Calculations on Ge incorporated on the As sublattice (site 2 of 4) in Mn4As6S3 (R3m) (substituted fraction x = 1/12) with rMS-RPBEl yield a density of states N(E) averaged over approximately EF ± 0.4 eV of 0.426 states/eV per atom.

Calculations on the Pb3CdSnTe5 (010) surface (Cm) (9.0 Å thick film) with HSE06 yield a VBM depth below vacuum of 5.1 eV.

With PBEsol, we obtain for the (11-20) surface of Si3C (P-6m2) (6.8 Å film) a VBM depth below vacuum of 4.9 eV.

Calculations on a neutral Sn vacancy defect in Ca3Sn (P63/mmc) (supercell of 24 atoms, under tin-rich conditions) with PBEsol yield an energy of formation of 3.8 eV.

With PBEsol, we obtain for Fe substituting for Bi (9-fold site) in La7Bi3N2 (I4/mmm) (1 in 6) a density of states N(E) averaged over approximately EF ± 0.4 eV of 0.730 states/eV per atom.

Calculations on Br substituting for Cl (site 4 of 4) in Li3CuCl4 (R3m) (1 in 16) with RS-DDH yield a calculated largest energy gap near the Fermi level of 5.264 eV and a calculated energy gap between occupied and unoccupied states of 5.264 eV.

With r2SCAN, we obtain for neutral antisite Rh on the Sc sublattice in Sc3RhPd2Ga3 (P-62m) (cell size N_atoms = 27) a mean radial displacement of the defect's first coordination shell (positive outward) of -0.088 angstrom and a largest atomic shift in the host crystal of 0.303 angstrom.

Calculations on the VW5Mo6 (001) surface (Immm) (13.3 Å thick film) with HSE06 (remark: doubtful: it includes the strain energy of another functional's geometry) yield an E_surf of 3.5 J m⁻².

Calculations on TaWN (P3m1) with TM yield a calculated bandgap of 0.0 eV.

Experiment gives ZnCN2 (I-42d) a band gap of 4.32 eV (indirect gap). With r2SCAN+rVV10, we obtain for ZnCN2 (C2) a calculated largest energy gap near the Fermi level of 3.808 eV and a calculated energy gap between occupied and unoccupied states of 3.808 eV.

Calculations on Ti incorporated on the Cr sublattice in CrIr3 (Pm-3m) (substituted fraction x = 1/8) with PET-OMat-S (machine-learned potential) yield an energy of substitution of -1.9 eV.

With AM05, we obtain for Ga incorporated on the Ag sublattice in φ-AgIn2 (substituted fraction x = 1/8) (remark: doubtful: it includes the strain energy of another functional's geometry) an energy of substitution of 0.2 eV.

With PBEsol, we obtain for TaNbAs4 (P2/m) a formation energy per atom of -0.6 eV per atom.

Calculations on a neutral Rh vacancy defect (next to 10 Rh and 2 V) in VRh7 (Fm-3m) (supercell of 32 atoms, under rhodium-rich conditions) with SCAN+rVV10 (remark: doubtful: it includes the strain energy of another functional's geometry) yield an energy of formation of 2.5 eV.

With HSE06, we obtain for a free-standing 2D crystal of RhTeBr an E_vac − E_CBM of 5.1 eV.

Calculations on the Cd3SSeTe (10-10) surface (P63mc) (7.5 Å thick film) with mBEEF yield an E_vac − E_CBM of 4.2 eV.